DFT results

| Crystal | Symmetry | System | measured | Theory | Remark | Result |
|---|---|---|---|---|---|---|
| 2H-BaNiO3 | P63/mmc | +2% biaxial strain in the (0001) plane | - | DFT-PBEsol | - | calculated minimum vertical band gap 1.172 eV |
| C10H22MgN4O16P4 | P-1 | at 4 GPa | - | r2SCANh | - | calculated minimum vertical band gap 5.423 eV |
| Ag2 Bi2 O4 Se2 Zr1 | I4/mmm | -0.75% biaxial strain in the (001) plane | - | hybrid DFT (HSE06) | - | calculated minimum vertical band gap 1.967 eV; median optical transition energy 5.031 eV |
| Rb2CuAuCl2Br4 | I4/mmm | - | - | GW (G0W0 from HSE06) | - | calculated minimum vertical band gap 1.439 eV |
| Hf1 S1 Se1 | C2/m | at 3 GPa | - | vdW-DF2 | - | calculated minimum vertical band gap 0.592 eV |
| C12H12O4 | C2/m | at 4.5 GPa | - | HISS+SOC | - | calculated minimum vertical band gap 6.464 eV |
| Ag1 F6 Rb1 | R-3m | - | - | ωB97X | - | calculated minimum vertical band gap 8.793 eV |
| alpha-Mg<sub>2</sub>C<sub>3</sub> | - | +2% biaxial strain in the (001) plane | - | r2SCANh | - | calculated minimum vertical band gap 3.289 eV |
| C1 Ge1 Si1 | I-4m2 | +3% biaxial strain in the (001) plane | - | hybrid DFT (HSE06) | - | calculated minimum vertical band gap 0.660 eV |
| Lu1 Mg3 N3 O3 Y2 | C2/m | - | - | DFT-PBEsol | - | calculated minimum vertical band gap 0.907 eV |
| B3 N4 Sc1 | Cm | - | - | ωB97X | - | calculated minimum vertical band gap 6.392 eV |
| C5FeO5 | C2/c | +2% biaxial strain in the (001) plane | - | HISS | - | calculated minimum vertical band gap 5.475 eV |
| C<sub>4</sub>H<sub>9</sub>Cl<sub>2</sub>F<sub>3</sub>O<sub>3</sub>PTeSb | P2<sub>1</sub>/c | - | - | HSE06+D3(BJ) | - | calculated minimum vertical band gap 3.733 eV; m<sub>h</sub>* (harmonic average over directions) 3.046 m₀; isotropic shear modulus μ (Hill approximation) 5.89 GPa; E<sub>Hill</sub> 15.33 GPa; Voigt-Reuss-Hill Poisson ratio ν<sub>VRH</sub> 0.301 |
| CoCl3 | P-31m | - | - | hybrid DFT (HSE06) | - | calculated minimum vertical band gap 3.189 eV; median optical transition energy 6.276 eV |
| Ag2 Ba1 O3 Se1 Si1 | Cmm2 | - | - | revPBE0 | - | calculated minimum vertical band gap 2.443 eV |
| K3Na2AuO2Te | P-4m2 | +2% biaxial strain in the (001) plane, other dimensions held | - | DFT-PBEsol | - | calculated minimum vertical band gap 1.727 eV |
| Cd2 Mg2 S1 Se2 Te1 | Amm2 | - | - | hybrid DFT (HSE06) | - | calculated minimum vertical band gap 1.960 eV; m<sub>h</sub>* (harmonic average over directions) 0.408 m₀ |
| body-centered cubic Ar | - | - | Ar (fcc, Fm-3m): band gap 14.2 eV | SCAN | - | calculated minimum vertical band gap 9.396 eV |
| MgMoO4 | C2/c | - | MgMoO4 (C2/m): optical gap 4.97 eV (the energy at which the edge's Urbach tails converge, from 100 to 500 K, by optical absorption, on a single crystal) | hybrid DFT (HSE06) | - | calculated minimum vertical band gap 4.153 eV |
| CF-type CaAl<sub>2</sub>O<sub>4</sub> | - | at 8 GPa | - | hybrid DFT (HSE06) | - | calculated minimum vertical band gap 6.797 eV; m<sub>h</sub>* (harmonic average over directions) 1.271 m₀ |
| Sb1 Se2 | C2/m | +1% biaxial strain in the (001) plane | - | GW (G0W0 from r2SCAN) | - | calculated minimum vertical band gap 1.366 eV |
| InGa3P4 | P3m1 | -3% biaxial strain in the (10-10) plane, other dimensions held | - | hybrid DFT (HSE06) | - | calculated minimum vertical band gap 1.611 eV |
| C<sub>5</sub>H<sub>4</sub>N<sub>2</sub>O<sub>2</sub> | P2<sub>1</sub>/m | -2% uniaxial strain along [010] | - | DD-RSH-CAM | - | calculated minimum vertical band gap 6.557 eV |
| Al1 Na1 S2 | I-42d | - | - | hybrid DFT (HSE06) | - | calculated minimum vertical band gap 4.809 eV |
| Ga1 Hg2 Na1 S4 | I-42m | +2.25% biaxial strain in the (001) plane, other dimensions held | - | hybrid DFT (HSE06) | - | calculated minimum vertical band gap 1.543 eV; m<sub>h</sub>* (harmonic average over directions) 0.411 m₀; strain-induced change in total energy 7.864 meV/atom; average in-plane normal stress (+ tensile, − compressive) 2.324 GPa |
| C1 O1 Se1 | R3m | on the lattice of COS | - | HSE06+D3(BJ) | - | calculated minimum vertical band gap 5.163 eV; isotropic shear modulus μ (Hill approximation) 5.63 GPa; E<sub>Hill</sub> 14.32 GPa; elastic stiffness c11 15.14 GPa; elastic stiffness c12 6.22 GPa; elastic stiffness c13 2.61 GPa |
| O4 Os1 | I-42m | at 2 GPa | - | ωB97X | - | calculated minimum vertical band gap 9.614 eV |
| Cl3 F3 Ge1 Si1 | C2/m | - | - | HSE06+D3 | - | calculated minimum vertical band gap 6.409 eV |
| C<sub>7</sub>H<sub>8</sub>N<sub>4</sub>S | P2<sub>1</sub> | -3% biaxial strain in the (001) plane, other dimensions held | - | HSE06+D3 | - | calculated minimum vertical band gap 3.830 eV |
| Ge1 Mg2 S4 | P-3m1 | on the lattice of Mg2SiS4 | - | GLLB-SC | - | calculated minimum vertical band gap 3.434 eV |
| Be1 Pb1 Se3 Sn1 | I4mm | - | - | HSEsol | doubtful: the gap is so narrow that the bands may be crossed or inverted | calculated minimum vertical band gap 0.807 eV |
| Zr2Sn2S5Se3 | P3m1 | at 2 GPa | - | HSE12 | - | calculated minimum vertical band gap 2.256 eV |